Computed values

Task: estimate the r2SCAN meta-GGA result for LiFe$_2$TiO$_6$ [P1, triclinic].
Answer: mean atomic volume 9.8 Å³ per atom

Q: What does r2SCAN meta-GGA give for Sr$_2$Mn$_2$ZnP$_2$O$_2$ [I4/mmm, tetragonal]?
A: The mean atomic volume is 16.8 Å³ per atom.

Q: What does r2SCAN meta-GGA give for Mn$_2$Co$_4$SnSb [P4/mmm, tetragonal]?
A: The mean atomic volume is 13.2 Å³ per atom.

Q: What does r2SCAN meta-GGA give for Cr$_2$VSe$_4$ [C2/m, monoclinic]?
A: The mean atomic volume is 19.6 Å³ per atom.

Q: What does r2SCAN meta-GGA give for Ca$_2$(O$_2$)$_3$ [R$\bar{3}$c, rhombohedral]?
A: The mean atomic volume is 12.4 Å³ per atom.

Q: What does r2SCAN meta-GGA give for Ni$_8$Os$_6$Be$_{15}$ [Fm$\bar{3}$m, cubic]?
A: The mean atomic volume is 9.4 Å³ per atom.

Q: What does DFT (PBE) give for wurtzite-stannite Cu$_2$MgSiS$_4$?
A: The mean atomic volume is 19.1 Å³ per atom.
When it is measured, the volume is 18.83 Å³/atom (293 K, diffraction).

Task: estimate the r2SCAN+U result for Cs$_4$NiO$_5$ [P$\bar{1}$, triclinic].
Answer: mean atomic volume 24.6 Å³ per atom

Q: What does r2SCAN+rVV10 give for Li$_2$V$_3$F$_8$ [F222, orthorhombic]?
A: The mean atomic volume is 11.7 Å³ per atom.

Task: estimate the r2SCAN meta-GGA result for LuAsTe [P4/nmm, tetragonal].
Answer: mean atomic volume 24.0 Å³ per atom

Q: What does HSEsol give for RbTlCl$_2$ [P4/mmm, tetragonal]?
A: The mean atomic volume is 33.4 Å³ per atom.

Q: What does r2SCAN meta-GGA give for Si$_3$O$_4$Br$_2$Cl$_2$ [P1, triclinic] (spin polarisation off)?
A: The mean atomic volume is 27.2 Å³ per atom.